{"compound": "Ni2 Zn1 Zr1", "space_group": "P4/mmm", "method": "SevenNet-l3i5 (machine-learned potential)", "V/N [A^3/atom]": 14.4}
{"compound": "In2 Sn1 Te5", "space_group": "P1", "method": "HISS", "V/N [A^3/atom]": 40.2}
{"compound": "MoSiC2", "space_group": "P3m1", "method": "MACE-MPA-0 (machine-learned potential)", "remark": "without LO-TO splitting", "highest-frequency Γ mode without LO–TO splitting [1/cm]": 726}
{"compound": "Al1 In1 S3", "space_group": "R3c", "system": "-3% uniaxial strain parallel to [0001]", "method": "PET-OMat-S (machine-learned potential)", "average lattice thermal conductivity at 300 K [W/m·K]": 3.188, "phonon thermal conductivity κ_ph in the plane normal to c at 300 K [W/m·K]": 2.845, "lattice thermal conductivity parallel to c (300 K) [W/m·K]": 3.874, "average lattice thermal conductivity of the isotopically pure crystal at 300 K [W/m·K]": 3.193}
{"compound": "C4 Nb1 Si2 W1", "space_group": "P3m1", "method": "AM05", "N(E) within ~0.2 eV of E_F [states/eV per atom]": 0.370}
{"compound": "Ge1 Mn3", "space_group": "Fm-3m", "method": "DFT (r2SCAN)", "unit-cell edge length a [angstrom]": 6.072, "mass density [g/cm^3]": 7.044, "mean nearest-neighbor separation [angstrom]": 2.629}
{"compound": "B20 nickel monosilicide", "space_group": "P213", "system": "uniaxial [111] strain of +2.4%, laterally clamped", "experiment": "unstrained NiSi (Pnma): band gap = 0 eV (a metal, no gap)", "method": "r2SCAN+rVV10", "calculated E_gap [eV]": 0.00}
{"compound": "Al3 As1 In2 P4", "space_group": "R3m", "system": "using the In2Ga3P4As cell parameters", "method": "DFT (r2SCAN)", "mean nearest-neighbor separation [angstrom]": 2.431, "avg. NN distance at the Al site (4 neighbors) [angstrom]": 2.417}